Q: What does DFT (r2SCAN) give for CrMn3Ni2 (space group Amm2)?
A: The volume is 10.5 Å³ per atom.

Task: estimate the DFT (PBEsol) result for SrSn2Se3 (space group Immm) ([010] axis strained uniaxially by -1.2%).
Answer: volume 27.4 Å³ per atom

Task: estimate the DFT (PBEsol) result for Ta6NiAl (space group Pm-3).
Answer: volume 16.5 Å³ per atom

Task: estimate the hybrid DFT (HSE06) result for AlN (space group F-43m).
Answer: volume 10.4 Å³ per atom
Experiment gives AlN (P63mc) a volume of 10.43 Å³/atom (diffraction).

Q: What does Stillinger-Weber (force field) give for Hg3ZnS2Te2 (space group P3m1) (-1.2% (0001) biaxial strain)?
A: The volume is 27.4 Å³ per atom.

Task: estimate the DFT (PBEsol) result for Lu3Zn4Si2 (space group P-62m).
Answer: volume 17.2 Å³ per atom

Q: What does DFT (PBEsol) give for Cu2NiSn (space group P4/mmm)?
A: The volume is 13.3 Å³ per atom.
Experimentally, Cu2NiSn (Fm-3m) has a volume of 13.26 Å³/atom (diffraction).

Q: What does SCAN give for YSe (space group P6_3mc)?
A: The volume is 31.8 Å³ per atom.
When YSe (Fm-3m) is measured, the volume is 23.76 Å³/atom (diffraction).

Q: What does DFT (r2SCAN) give for BaCa3Se4 (space group Imma)?
A: The volume is 29.2 Å³ per atom.

Q: What does r2SCAN+rVV10 give for Sn2MnSe3S3 (space group Cm) (+1.5% biaxial strain in the (001) plane)?
A: The volume is 23.8 Å³ per atom.

Task: estimate the rVV10 result for NbVS2Se2 (space group P-3m1) ((0001)-layered antiferromagnetic order).
Answer: volume 20.3 Å³ per atom

Q: What does SevenNet-l3i5+D3(BJ) (machine-learned potential) give for Ag5PO4F2 (space group Amm2)?
A: The volume is 14.0 Å³ per atom.

Task: estimate the DFT (PBEsol) result for CoPtNi2Si4 (space group I4mm) (-1.2% (001) biaxial strain).
Answer: volume 11.8 Å³ per atom

Task: estimate the MACE-MPA-0 (machine-learned potential) result for Ba2CdSeO6 (space group Fm-3m).
Answer: volume 14.3 Å³ per atom

Task: estimate the DFT (LDA) result for Co2CuAl4 (space group R-3m).
Answer: volume 12.6 Å³ per atom

Q: What does BEEF-vdW give for CrRuFe2 (space group P4/mmm) ([110] axis strained uniaxially by +2.4%) (remark: doubtful)?
A: The volume is 12.6 Å³ per atom.

Q: What does PET-OMAD-S (machine-learned potential) give for Al7Sb5As2 (space group R3m) (-1% biaxial strain in the (0001) plane)?
A: The volume is 26.9 Å³ per atom.

Q: What does DFT (r2SCAN) give for In4Al3As4P3 (space group R3m)?
A: The volume is 24.9 Å³ per atom.

Q: What does DFT (PBEsol) give for CdAl8 (space group I4/mmm)?
A: The volume is 16.9 Å³ per atom.

Q: What does DFT (PBEsol) give for MnTeS2 (space group R-3m) (-1% (0001) biaxial strain)?
A: The volume is 18.8 Å³ per atom.

Task: estimate the DFT (PBEsol) result for TiRu2MoN4 (space group P-3m1) (under 12 GPa).
Answer: volume 9.4 Å³ per atom

Q: What does DFT (PBEsol) give for NiMo5 (space group Cmmm)?
A: The volume is 14.7 Å³ per atom.

Q: What does hybrid DFT (HSE06) give for LaSc3As4Se4 (space group Pm) (+0.75% biaxial strain in the (010) plane)?
A: The volume is 21.3 Å³ per atom.

Q: What does DFT (PBEsol) give for c-ZrO2?
A: The volume is 10.8 Å³ per atom.
In the lab, it shows a volume of 10.99 Å³/atom (diffraction).